Calculated properties

With LDA (VWN), we obtain for Sn3S4Te2 (P-3m1) an electronic density of states near the Fermi level (within about 0.2 eV) of 0.388 states/eV per atom. With DFT (r2SCAN), we obtain for ordered Hf0.5Ti0.5Sn2 (I422) a ρ of 7.882 g/cc, an average nearest-neighbor distance of 2.945 Å, an average distance between Hf and its 10 nearest neighbours of 2.950 Å and an average distance between Ti and its 10 nearest neighbours of 2.950 Å. Calculations on Na2Ga2O2SSe (Pm) (+2% biaxial strain parallel to (001)) with DFT-PBEsol yield an ε_s of 7.6. Calculations on Ge6SiC (R3m) (+1% strain along [0001], no Poisson relaxation) with DFT (r2SCAN) yield an average nearest-neighbor distance of 2.252 Å, a shortest Si–neighbor distance in the first coordination shell of 1.896 Å and a longest Si bond length in the first coordination shell of 1.896 Å. With hybrid DFT (HSE06), we obtain for Sr2CaAl (P4/mmm) an electronic density of states near the Fermi level (within about 0.2 eV) of 0.492 states/eV per atom and an average Fermi velocity of 4.429 10⁵ m/s. With DFT (LDA), we obtain for rhombohedral LaGaO3 (R-3c) (+3.6% uniaxial strain along [1-100], other dimensions held) a calculated minimum direct energy gap of 3.163 eV. Experiment gives unstrained LaGaO3 (Pnma) a band gap of 4.4 eV. With DFT (r2SCAN), we obtain for Cu3PS4 (P-43m) a volume of 17.2 Å3/atom. As measured, Cu3PS4 (Pmn21) has a volume of 17.52 Å³/atom (diffraction). With DFT-PBEsol, we obtain for RbSnP (R3m) (remark: doubtful) a m_e* of 0.34 m0. With WC, we obtain for HfTaNbAu (I4/mmm) (remark: doubtful: it includes the strain energy of another functional's geometry) an E_form of -0.19 eV atom⁻¹. Calculations on Ru3Ga (Fm-3m) with r2SCAN-L yield an electronic density of states near the Fermi level (within about 0.2 eV) of 1.030 states/eV per atom, an average Fermi velocity of 2.275 10⁵ m/s, a spin polarization near E_F of 6.26 % and a largest single-site spin moment (m_max) of 1.248 Bohr magnetons. With M06, we obtain for ordered Sc0.5In0.25Ga0.25N (Cmmm) a calculated minimum direct energy gap of 2.204 eV. Calculations on SnSeTe (P-3m1) ((0001) in-plane biaxial strain of +3%, no out-of-plane cell relaxation) with HISS yield a calculated band gap E_g of 0.00 eV. Calculations on scheelite-type CaWO4 (+1.12% shear deformation between [110] and [001]) with HISS (remark: without LO-TO splitting) yield a highest phonon wavenumber at q = 0 (without LO–TO splitting) of 979 cm-1. Measurements on unstrained CaWO4 (I41/a) find a highest zone-centre phonon of 911 cm⁻¹ (room-temperature Raman scattering). With DFT (LDA), we obtain for Sr2SiO4 (I4/mmm) a harmonic mean of the directional hole effective masses of 1.128 m0. Calculations on ZnHfN2 (I-42d) with DFT-PBEsol yield a bulk modulus K of 153 GPa. With DFT-PBEsol, we obtain for MgHg2Zn3S6 (P3m1) (at 2 GPa) a calculated band gap E_g of 0.85 eV. With MACE-MPA-0 (machine-learned potential), we obtain for ordered In0.75Ga0.25As0.75Sb0.25 (R3m) a lowest zone-center optical phonon frequency (negative if imaginary) of 33.15 cm-1. With PET-OMat-S (machine-learned potential), we obtain for CsMgAuTe2 (Cmme) a G_VRH of 5.91 GPa, a VRH Young's modulus of 15.50 GPa, a Poisson's ratio (Hill) of 0.310, a longitudinal acoustic velocity (polycrystalline average) of 1.999 km s⁻¹, a polycrystalline transverse sound velocity of 1.048 km s⁻¹ and a θ_D from elastic constants of 104.2 K. With RPA@r2SCAN, we obtain for CdWN2 (P63/mmc) an E_form of -0.09 eV atom⁻¹. Calculations on NaLiBaSnO4 (I-4) with DFT (LDA) yield a ⟨ε_∞⟩ of 3.655, a zero-frequency electronic refractive index (directional average) of 1.912 and a linear birefringence (e-ray index minus o-ray index) of 0.026. Calculations on Ti6AgSn2 (P-62m) with HSEsol yield a volume of 17.7 Å3/atom. With PET-OMat-S (machine-learned potential), we obtain for ordered Cd0.75Hg0.25Te (P-43m) a mean κ_lat (T = 300 K) of 1.931 W m-1 K-1 and a direction-averaged lattice contribution to the thermal conductivity at 300 K with every element isotopically pure of 1.940 W m-1 K-1. With PET-MAD-S 1.6 (machine-learned potential), we obtain for Al3As2Sb (P3m1) (remark: without LO-TO splitting) a highest phonon wavenumber at q = 0 (without LO–TO splitting) of 367 cm-1. Calculations on chalcopyrite ZnSiSb2 with DFT (r2SCAN) yield a harmonic mean of the directional hole effective masses of 0.124 m0.